DFT results

monoclinic K3CeAs2S8 [P2_1/c]; MVS (remark: doubtful); mean electron effective mass 1.57 electron masses
CsNa2SbSe4 [I-42m], +0.8% uniaxial strain along [100]; HSE06 hybrid DFT; mean electron effective mass 0.79 electron masses
alpha-carbon tetrafluoride, at 3 gigapascals; DFT-LDA; mean electron effective mass 1.70 electron masses
wurtzite-derived Mg2PN3, biaxially strained by +2.4% in the (100) plane; DFT (PBEsol); mean electron effective mass 0.37 electron masses
BaNb2O6 [Pmma], +0.8% biaxial strain in the (010) plane; DFT (PBEsol) (remark: doubtful: the result may have an error that comes from the set-up or the analysis); mean electron effective mass 0.61 electron masses
triclinic C4H8N2O2Se [P-1], at 4.5 gigapascals; rVV10 (remark: doubtful: the cell isn't fully relaxed); mean electron effective mass 3.25 electron masses
hexagonal strontium nickelate [P6_3mc], biaxially strained by -2.25% in the (11-20) plane; r2SCAN meta-GGA (remark: doubtful); mean electron effective mass 1.37 electron masses
orthorhombic titanium orthosilicate [Cmmm]; LDA (VWN); mean electron effective mass 0.82 electron masses
C11H13ClN2O [P-1], +1.5% uniaxial strain along [100], other dimensions held; HSE06+D3 (remark: doubtful); mean electron effective mass 4.62 electron masses
AuCl3 [P21/c], +0.5% biaxial strain in the (001) plane; rev-vdW-DF2; mean electron effective mass 1.77 electron masses
tetragonal bismuth oxyselenide [I4/mmm]; r2SCAN meta-GGA; mean electron effective mass 0.19 electron masses [measured: electron mass 0.17 m_e (tetragonal anti-ThCr2Si2 type, single crystal, in the basal plane, Shubnikov-de Haas)]
triclinic Cs2CdPbO4 [P-1]; DFT (PBEsol); mean electron effective mass 0.33 electron masses
trigonal In2Al2STe3 [P3m1], biaxially strained by -1% in the (0001) plane; PBEsol+D3(BJ); mean electron effective mass 0.17 electron masses
trigonal Be3Zn3Se4Te2 [P3m1]; TM (remark: doubtful); mean electron effective mass 0.19 electron masses
SrHOCl [P63mc], +2.25% biaxial strain in the (11-20) plane; MS-PBEl; mean electron effective mass 0.44 electron masses
monoclinic Cd2Zn2Se3Te [C2]; vdW-DF-C09; mean electron effective mass 0.07 electron masses